Calculated properties

| formula | space group | theory | result | lab value |
|---|---|---|---|---|
| Mn2TeSe | P-6m2 | r2SCAN | bulk modulus K 61 GPa | - |
| La10ThCoNiSb11 | P1 | r2SCAN | volume per atom 32.5 Å³/atom | - |
| PtSnS2 | Pc, no. 7 | r2SCAN+rVV10 | volume per atom 21.2 Å³/atom | - |
| rutile-type CaCl2 | - | derived from diffusion Monte Carlo on cohesion (with LDA's fixed nodes) and from the RPA on formation and cohesion (on r2SCAN's orbitals) | RPA underestimation of the cohesive energy 0.30 eV per atom | - |
| Cu5InO4 | P2/c, no. 13 | r2SCAN | density 6.44 g/cc; energy relative to the most stable decomposition products 83 meV/atom; energy of cohesion 4.09 eV per atom | - |
| Ba2Si(BF4)2F6 | P1, no. 1 | DD-RSH-CAM with spin-orbit coupling | computed bandgap energy 14.87 eV | - |
| SrB4O7 | C2, no. 5 | HSE06 | volume per atom 8.4 Å³/atom | SrB4O7 (Pmn21): volume 8.37 Å³/atom (diffraction) |
| Fe4Ni3PtSi16 | P4/mmm | r2SCAN | bulk modulus K 187 GPa | - |